At the r²SCAN level, ZrNbO4 (P-4m2) shows a lattice constant a of 3.575 Å, a lattice constant c of 5.129 Å, a density of 6.285 g/cm³, a mean distance to the nearest neighbour of 2.053 Å, a shortest distance from Zr to its first shell of neighbours of 2.068 Å and a longest distance from Zr to its first shell of neighbours of 2.068 Å.
At the PBEsol+D3(BJ) level, monoclinic magnesium tin zinc oxide (Mg4SnZnO6) (P2/m) (at p = 4 GPa) shows a hole mass (harmonic mean over directions) of 1.616 m_e.
According to PBE+D3(BJ), monoclinic BaBiO3 (C2/m) (+3% biaxial strain in the (100) plane, other dimensions held) has a calculated band gap of 0.00 eV.
According to optB88-vdW, monoclinic ordered Sn0.5Ge0.5C (Cm) (-0.5% (001) biaxial strain) has a calculated band gap of 1.92 eV.
According to SCAN, orthorhombic NbRh intermetallic (Pmma) has a density of states within about 0.2 eV of the Fermi level of 0.898 states/eV per atom and a mean Fermi velocity of 4.234 10⁵ m/s.
At the WC level, LuTaO4 (P21) (remark: doubtful: it includes the strain energy of another functional's geometry) shows a formation energy of -3.23 eV per atom.
According to rSCAN, MgCo2 (P63/mmc) (spins ferromagnetic) has a density of states within about 0.4 eV of the Fermi level of 0.748 states/eV per atom, a spin polarisation near the Fermi level of -61.98 % and a largest spin moment on one atom of 1.817 μB.
At the HSE06@PBE level, SnGe2SiO8 (C2/m) shows a calculated smallest direct gap of 3.716 eV.
At the mBJ level, rhombohedral scandium aluminate (R3c) shows a hole mass (harmonic mean over directions) of 1.341 m_e.
According to DFT-LDA, tetragonal Ge3S2Te (I4/mmm) has a volume of 21.0 Å³ per atom.
As measured, SrF2 (Fm-3m) at ambient pressure has a volume of 15.54 Å³/atom (diffraction). According to PBE+D4, cubic SrF2 (Fm-3m) (at 4 GPa) has a volume of 15.7 Å³ per atom.
According to LAK, palmierite-type Sr3P2O8 (under uniaxial strain of +1% in the [11-20] direction) has a hole mass (harmonic mean over directions) of 2.171 m_e, an energy relative to the unstrained cell of 0.575 meV/atom and a uniaxial stress, positive in tension of 1.207 GPa.
At the GGA-PBEsol level, hexagonal gallium tantalum carbide (GaTaC2) (P6_3mc) shows a volume of 13.4 Å³ per atom.
According to PBE+D3(BJ), monoclinic zirconium platinum selenide (ZrPtSe4) (P2/m) (+3.38% shear deformation between [001] and [010]) has a lowest optical phonon at the zone centre (negative if imaginary) of -113.7 cm⁻¹.
At the MACE-MPA-0 (machine-learned potential) level, CsRbClI (P4mm) shows a formation energy of -1.82 eV per atom.
According to PBEsol+D3(BJ), hexagonal AlB5N6 (P-62m) has a calculated smallest direct gap of 2.749 eV.
At the GGA-PBE level, hexagonal CaPd5 intermetallic (P6/mmm) shows a density of states within about 0.2 eV of the Fermi level of 0.877 states/eV per atom.
As measured, unstrained ZrSiO4 (zircon, tetragonal, I41/amd) has a highest zone-centre phonon of 1008 cm⁻¹ (Raman spectroscopy). According to rigid-ion Morse (force field), ZrSiO4 (F-43m) (-1% biaxial strain in the (110) plane) (remark: without LO-TO splitting) has a highest zone-center phonon of 1086 cm⁻¹.
At the WC level, rhombohedral barium titanate (remark: doubtful: it includes the strain energy of another functional's geometry) shows an energy relative to the Amm2 structure of -0.24 meV/atom.
According to DFT-LDA, hexagonal AlRbSiO4 (P6_3) has a calculated smallest direct gap of 4.354 eV.
At the r²SCAN level, Ti2NbCN2 (P-3m1) (-3% biaxial strain in the (0001) plane) (remark: doubtful: the k-mesh, or the interpolation on it, may be too coarse) shows a density of states within about 0.2 eV of the Fermi level of 0.360 states/eV per atom.
In experiments on TiS (P63/mmc), the volume is 15.18 Å³/atom (diffraction). At the DFT-LDA level, TiS (P63/mmc) shows a volume of 13.9 Å³ per atom.
At the GFN1-xTB (tight binding) level, Sn3Ge5 (Pm) (at 1 GPa) shows a volume of 26.8 Å³ per atom.
As measured, In0.5Ga0.5P (alloy, F-43m) has a band gap of 1.9 eV (298 K, direct, random alloy (disordered Ga/In)). At the GGA-PBEsol level, orthorhombic ordered In0.5Ga0.5P (Pmn2_1) shows a calculated smallest direct gap of 0.977 eV.